Computed values

PbSi8C (R3m)
functional: r²SCAN+SOC
formation energy per atom: 0.37 eV/atom

Ta3NbW2 (P4/mmm)
functional: r2SCAN meta-GGA
average DOS within approximately ±0.2 eV of the Fermi level: 0.932 states/eV per atom

Be4SeTe3 (P-4m2)
functional: GFN1-xTB (tight binding)
remark: without LO-TO splitting
highest Γ-point phonon frequency: 665 cm^-1

ScBiSbInO6 (R3), at 4 gigapascals
functional: r2SCAN meta-GGA
static εr: 19.5

TaNi (P4/mmm)
functional: PET-OMat-S (machine-learned potential)
elastic stiffness coefficient c11: 299.0 GPa
elastic stiffness coefficient c12: 128.4 GPa
elastic stiffness coefficient c13: 131.6 GPa
elastic stiffness coefficient c33: 288.0 GPa
elastic stiffness coefficient c44: 102.1 GPa

thortveitite-type scandium pyrogermanate, (100) biaxial strain, ε = +0.75%
functional: HSE06 hybrid DFT
theoretical smallest direct gap: 6.356 eV
strain energy: 0.924 meV per atom
⟨σ∥⟩ (tension positive): 1.584 GPa

ZnTlAlSeTe3 (P1)
functional: HSE06 hybrid DFT
remark: without LO-TO splitting
highest Γ-point phonon frequency: 336 cm^-1

NbVO5 (Pmn2_1), +2.4% equibiaxial strain in (001), other strain components zero
functional: vdW-DF3-opt1
strain energy: 11.27 meV per atom
⟨σ∥⟩ (tension positive): 5.586 GPa

purple plague (AuAl2), (001) biaxial strain, ε = -1.2%
functional: SevenNet-l3i5 (machine-learned potential)
average volume per atom: 18.5 Å3/atom
experiment: unstrained AuAl2 (Fm-3m): volume = 18.00 Å³/atom (diffraction)

Ni5Au (P4/mmm)
functional: DFT (PBEsol)
aggregate shear-wave velocity VS: 2.591 km s⁻¹
elastic-constant Debye temperature TD: 382.6 K

HfZrSnC (P6_3mc)
functional: r2SCAN meta-GGA
crystallographic density Dx: 9.394 g/cc
mean nearest-neighbour distance: 2.485 angstrom
unit-cell parameter a: 3.355 angstrom
c: 14.53 angstrom
average nearest-neighbor distance at the 3-coordinate Hf site: 2.273 angstrom

Ag5Y (P4/mmm)
functional: DFT (PBEsol)
basal-plane resistivity scaling figure of merit (ρ0λ): 14.17 10⁻¹⁶ Ω m²
ρ0 × λ (∥ c): 10.22 10⁻¹⁶ Ω m²
ν (Hill average): 0.406

Y3CuZrS7 (P6_3mc)
functional: r²SCAN+SOC
theoretical smallest direct gap: 1.983 eV

LuCoIrGe2 (I-4m2)
functional: PET-OMat-S (machine-learned potential)
formation energy per atom: -0.62 eV/atom

SZO (SrZrO3) (R-3c)
functional: r²SCAN+D3(BJ)
minimum optical phonon frequency ω_min at the Γ point (imaginary modes negative): -41.11 cm^-1
ε∞ (isotropic average): 4.239
polarization-averaged long-wavelength refractive index: 2.059
optical birefringence (extraordinary minus ordinary): -0.030

tetragonal zircon BiVO4 (I41/amd)
functional: DFT (PBEsol)
VRH shear modulus G: 37.15 GPa
aggregate Young's modulus Y (VRH): 101.2 GPa
elastic stiffness coefficient c11: 202.0 GPa
elastic stiffness coefficient c12: 44.92 GPa
elastic stiffness coefficient c13: 89.20 GPa
elastic stiffness coefficient c33: 284.5 GPa

RbGaH4 (F-43m), (111) biaxial strain, ε = -0.5%
functional: r2SCAN meta-GGA
static εr: 5.4

NbPt3 (Pm-3m)
functional: r2SCAN meta-GGA
average volume per atom: 15.7 Å3/atom
experiment: NbPt3 (P21/m): volume = 15.35 Å³/atom (diffraction)

Cu2Ga2SeTe3 (C2)
functional: MS-B86bl
average volume per atom: 26.1 Å3/atom

TiNiP (P-6m2)
functional: DFT (PBEsol)
average volume per atom: 12.8 Å3/atom

Cs2RbSbF6 (Fm-3m)
functional: HSE06 hybrid DFT
average volume per atom: 23.4 Å3/atom

Sn3Pb2Si3 (P3m1)
functional: PET-OMat-S (machine-learned potential)
VRH shear modulus G: 24.19 GPa
aggregate Young's modulus Y (VRH): 60.83 GPa
elastic stiffness coefficient c11: 76.16 GPa
elastic stiffness coefficient c12: 28.93 GPa
elastic stiffness coefficient c13: 19.70 GPa
elastic stiffness coefficient c33: 87.47 GPa

TeSeO6 (R-3), -1.2% uniaxial strain along [0001]
functional: r2SCAN meta-GGA
static εr: 16.7

Mg2WCu3 (P4/mmm), on the lattice of Mg2WRh3
functional: r2SCAN meta-GGA
mean nearest-neighbour distance: 2.674 angstrom
average nearest-neighbor distance at the 12-coordinate Cu site: 2.768 angstrom